{"formula": "In2Ga2NAs3", "sg": "R3m", "xc": "r²SCAN", "calculated density [g/cm³]": 5.688, "average nearest-neighbor distance [Å]": 2.356, "lattice parameter along the a axis [Å]": 3.961, "lattice parameter c [Å]": 39.17, "⟨dNN⟩ (N site, 4-fold coordination) [Å]": 2.305}
{"formula": "SnWS₄", "sg": "P2/m, monoclinic", "xc": "r2SCAN+rVV10", "calculated density [g/cm³]": 5.625, "average nearest-neighbor distance [Å]": 2.437, "lattice parameter along the a axis [Å]": 5.658, "b [Å]": 3.460, "lattice parameter c [Å]": 6.501, "∠(a, c) of the conventional cell [°]": 92.28}
{"formula": "Li₄In₂GaAs", "sg": "R-3m, rhombohedral", "xc": "GGA-PBEsol", "calculated density [g/cm³]": 4.843, "average nearest-neighbor distance [Å]": 2.730, "lattice parameter along the a axis [Å]": 4.593, "lattice parameter c [Å]": 22.64, "⟨dNN⟩ (As site, 8-fold coordination) [Å]": 2.752}
{"formula": "Al2AsBi", "sg": "R3m", "xc": "GGA-PBEsol", "calculated density [g/cm³]": 5.157, "average nearest-neighbor distance [Å]": 2.540, "lattice parameter along the a axis [Å]": 4.246, "lattice parameter c [Å]": 20.91, "⟨dNN⟩ (As site, 4-fold coordination) [Å]": 2.532}
{"formula": "PtAgNiAl", "sg": "Pmmm, orthorhombic", "xc": "r²SCAN", "calculated density [g/cm³]": 11.54, "average nearest-neighbor distance [Å]": 2.637, "lattice parameter along the a axis [Å]": 3.698, "b [Å]": 3.760, "lattice parameter c [Å]": 4.021, "⟨dNN⟩ (Ni site, 12-fold coordination) [Å]": 2.707}
{"formula": "Rb₄ZrSe₄", "sg": "P-43m, cubic", "case": "ε_biax = -1% in the (110) plane", "xc": "GGA-PBEsol", "calculated density [g/cm³]": 3.787, "average nearest-neighbor distance [Å]": 2.939, "smallest first-neighbour distance of zirconium [Å]": 2.525, "longest Zr–X distance (X = first-shell neighbor) [Å]": 2.526, "(110) out-of-plane strain [%]": 0.909}
{"formula": "Zn₂PbGeO₆", "sg": "R3, rhombohedral", "xc": "GGA-PBE", "calculated density [g/cm³]": 7.356, "average nearest-neighbor distance [Å]": 1.984, "lattice parameter along the a axis [Å]": 5.306, "lattice parameter c [Å]": 14.07, "⟨dNN⟩ (Pb site, 6-fold coordination) [Å]": 2.232}
{"formula": "MgZrH6", "sg": "R-3m", "xc": "GGA-PBEsol", "calculated density [g/cm³]": 3.756, "average nearest-neighbor distance [Å]": 1.947, "lattice parameter along the a axis [Å]": 3.324, "lattice parameter c [Å]": 16.86, "⟨dNN⟩ (Mg site, 8-fold coordination) [Å]": 2.025}
{"formula": "high-temperature clinoenstatite (magnesium metasilicate)", "observed": "MgSiO3 (enstatite, Pbca): density = 3.2 g/cm³ (298 K)", "xc": "DFT-LDA", "calculated density [g/cm³]": 3.183, "average nearest-neighbor distance [Å]": 1.689, "lattice parameter along the a axis [Å]": 9.985, "b [Å]": 8.619, "lattice parameter c [Å]": 5.266, "∠(a, c) of the conventional cell [°]": 112.4}
{"formula": "CuNiMn₄O₈", "sg": "F-43m, cubic", "xc": "GGA-PBEsol", "calculated density [g/cm³]": 5.789, "average nearest-neighbor distance [Å]": 1.933, "lattice parameter along the a axis [Å]": 8.140, "⟨dNN⟩ (Ni site, 4-fold coordination) [Å]": 1.918}
{"formula": "cubic barium stannate", "sg": "Pm-3m, cubic", "case": "+0.75% strain applied along the [110] axis", "observed": "unstrained BaSnO3 (cubic, Pm-3m): density = 7.24 g/cm³ (298 K)", "xc": "GGA-PBEsol", "calculated density [g/cm³]": 7.173, "average nearest-neighbor distance [Å]": 2.232, "smallest first-neighbour distance of oxygen [Å]": 2.058, "longest O–X distance (X = first-shell neighbor) [Å]": 2.068, "mean strain normal to the load axis [%]": -0.173}
{"formula": "SnGe₄C", "sg": "P2₁, monoclinic", "xc": "r²SCAN", "calculated density [g/cm³]": 5.828, "average nearest-neighbor distance [Å]": 2.190, "lattice parameter along the a axis [Å]": 6.635, "b [Å]": 6.264, "lattice parameter c [Å]": 6.659, "∠(a, c) of the conventional cell [°]": 119.8}
{"formula": "La₂PtIn₅Ga₅", "sg": "I-4m2, tetragonal", "xc": "GGA-PBE", "calculated density [g/cm³]": 7.295, "average nearest-neighbor distance [Å]": 2.809, "lattice parameter along the a axis [Å]": 4.663, "lattice parameter c [Å]": 29.22, "⟨dNN⟩ (Pt site, 8-fold coordination) [Å]": 2.671}
{"formula": "skutterudite rhodium triantimonide", "case": "ε_biax = +2.4% in the (001) plane", "observed": "unstrained RhSb3 (CoAs3 type, Im-3): density = 7.96 g/cm³ (bracketed value, consistent with X-ray cell)", "xc": "DFT-LDA", "calculated density [g/cm³]": 7.715, "average nearest-neighbor distance [Å]": 2.615, "smallest first-neighbour distance of antimony [Å]": 2.592, "longest Sb–X distance (X = first-shell neighbor) [Å]": 3.016, "(001) out-of-plane strain [%]": -1.278}
{"formula": "CrCo₂Al", "sg": "Fm-3m, cubic", "case": "ε_biax = +2.4% in the (001) plane", "xc": "GGA-PBEsol", "calculated density [g/cm³]": 7.176, "average nearest-neighbor distance [Å]": 2.456, "smallest first-neighbour distance of cobalt [Å]": 2.456, "longest Co–X distance (X = first-shell neighbor) [Å]": 2.456, "(001) out-of-plane strain [%]": -2.955}
{"formula": "SnO₂ (tin dioxide)", "sg": "P6₂22, hexagonal", "observed": "SnO2 (tetragonal, P42/mnm): density = 7 g/cm³", "xc": "r²SCAN", "calculated density [g/cm³]": 3.650, "average nearest-neighbor distance [Å]": 1.928, "lattice parameter along the a axis [Å]": 5.999, "lattice parameter c [Å]": 6.600, "⟨dNN⟩ (Sn site, 4-fold coordination) [Å]": 1.928}
{"formula": "Sc2AlAs3", "sg": "P-6m2", "xc": "GGA-PBEsol", "calculated density [g/cm³]": 4.794, "average nearest-neighbor distance [Å]": 2.693, "lattice parameter along the a axis [Å]": 3.782, "lattice parameter c [Å]": 9.555, "⟨dNN⟩ (As site, 6-fold coordination) [Å]": 2.703}
{"formula": "Na5YSe2S2", "sg": "P21", "xc": "GGA-PBEsol", "calculated density [g/cm³]": 2.839, "average nearest-neighbor distance [Å]": 2.739, "lattice parameter along the a axis [Å]": 6.631, "b [Å]": 9.286, "lattice parameter c [Å]": 8.091, "∠(a, c) of the conventional cell [°]": 90.00}
{"formula": "Hg₂CuSn", "sg": "Fm-3m, cubic", "xc": "GGA-PBE", "calculated density [g/cm³]": 10.84, "average nearest-neighbor distance [Å]": 3.073, "lattice parameter along the a axis [Å]": 7.098, "⟨dNN⟩ (Hg site, 8-fold coordination) [Å]": 3.073}
{"formula": "Ge₂As₂STe₄", "sg": "Cm, monoclinic", "xc": "GGA-PBE", "calculated density [g/cm³]": 5.346, "average nearest-neighbor distance [Å]": 2.615, "lattice parameter along the a axis [Å]": 13.44, "b [Å]": 5.759, "lattice parameter c [Å]": 9.459, "∠(a, c) of the conventional cell [°]": 134.7}
{"formula": "WVSn₂S₈", "sg": "C2/m, monoclinic", "xc": "GGA-PBEsol", "calculated density [g/cm³]": 4.650, "average nearest-neighbor distance [Å]": 2.396, "lattice parameter along the a axis [Å]": 12.29, "b [Å]": 7.582, "lattice parameter c [Å]": 6.537, "∠(a, c) of the conventional cell [°]": 121.3}
{"formula": "FeHg₁₃", "sg": "C2/m, monoclinic", "xc": "GGA-PBEsol", "calculated density [g/cm³]": 13.70, "average nearest-neighbor distance [Å]": 2.843, "lattice parameter along the a axis [Å]": 12.59, "b [Å]": 10.48, "lattice parameter c [Å]": 5.394, "∠(a, c) of the conventional cell [°]": 114.9}
{"formula": "Hf3Al5", "sg": "Pmmm", "xc": "GGA-PBEsol", "calculated density [g/cm³]": 7.903, "average nearest-neighbor distance [Å]": 2.844, "lattice parameter along the a axis [Å]": 4.021, "b [Å]": 4.152, "lattice parameter c [Å]": 8.438, "⟨dNN⟩ (Hf site, 12-fold coordination) [Å]": 2.932}
{"formula": "CaSnBi₂", "sg": "P4/mmm, tetragonal", "xc": "r²SCAN", "calculated density [g/cm³]": 8.101, "average nearest-neighbor distance [Å]": 3.424, "lattice parameter along the a axis [Å]": 5.066, "lattice parameter c [Å]": 4.606, "⟨dNN⟩ (Bi site, 12-fold coordination) [Å]": 3.476}
{"formula": "bct tin", "sg": "I4/mmm, tetragonal", "observed": "a = 3.182, c = 5.831 Å (diffraction); Sn (white tin, I41/amd): density = 7.29 g/cm³ (288 K)", "xc": "GGA-PBEsol", "calculated density [g/cm³]": 7.463, "average nearest-neighbor distance [Å]": 3.284, "lattice parameter along the a axis [Å]": 3.494, "lattice parameter c [Å]": 4.326, "⟨dNN⟩ (Sn site, 12-fold coordination) [Å]": 3.354}
{"formula": "Ga4AlAsPSb3", "sg": "P1", "case": "P1 order with 60% unlike pairs", "xc": "GGA-PBE", "calculated density [g/cm³]": 4.845, "average nearest-neighbor distance [Å]": 2.530, "lattice parameter along the a axis [Å]": 7.301, "b [Å]": 8.461, "lattice parameter c [Å]": 9.443}
{"formula": "V₃Co₃SnGeSi₂", "sg": "Pm, monoclinic", "xc": "GGA-PBEsol", "calculated density [g/cm³]": 6.929, "average nearest-neighbor distance [Å]": 2.326, "lattice parameter along the a axis [Å]": 5.396, "b [Å]": 3.823, "lattice parameter c [Å]": 6.723, "∠(a, c) of the conventional cell [°]": 94.23}
{"formula": "ordered Cd₀.₅Mg₀.₅S₀.₂Se₀.₈", "sg": "Cm, monoclinic", "xc": "GGA-PBE", "calculated density [g/cm³]": 4.162, "average nearest-neighbor distance [Å]": 2.585, "lattice parameter along the a axis [Å]": 34.95, "b [Å]": 4.277, "lattice parameter c [Å]": 7.383, "∠(a, c) of the conventional cell [°]": 94.16}
{"formula": "PbMg₂Se₃", "sg": "P-3m1, trigonal", "xc": "GGA-PBE", "calculated density [g/cm³]": 5.721, "average nearest-neighbor distance [Å]": 2.827, "lattice parameter along the a axis [Å]": 4.042, "lattice parameter c [Å]": 10.11, "⟨dNN⟩ (Mg site, 6-fold coordination) [Å]": 2.790}
{"formula": "ZnSc₂O₄", "sg": "Fd-3m, cubic", "xc": "GGA-PBE", "calculated density [g/cm³]": 4.247, "average nearest-neighbor distance [Å]": 2.072, "lattice parameter along the a axis [Å]": 8.819, "⟨dNN⟩ (Sc site, 6-fold coordination) [Å]": 2.126}
{"formula": "rock-salt iron(II) oxide", "case": "ε_biax = -2% in the (001) plane", "observed": "unstrained FeO (Fm-3m): density = 5870 kg/m³", "xc": "DFT-LDA", "calculated density [g/cm³]": 6.593, "average nearest-neighbor distance [Å]": 2.046, "smallest first-neighbour distance of oxygen [Å]": 2.046, "longest O–X distance (X = first-shell neighbor) [Å]": 2.160, "(001) out-of-plane strain [%]": 3.462}
{"formula": "Cd₄Sb₂O", "sg": "I4/mmm, tetragonal", "xc": "GGA-PBEsol", "calculated density [g/cm³]": 7.532, "average nearest-neighbor distance [Å]": 2.460, "lattice parameter along the a axis [Å]": 4.695, "lattice parameter c [Å]": 14.19, "average Cd-site bond length (first coordination sphere) [Å]": 2.338}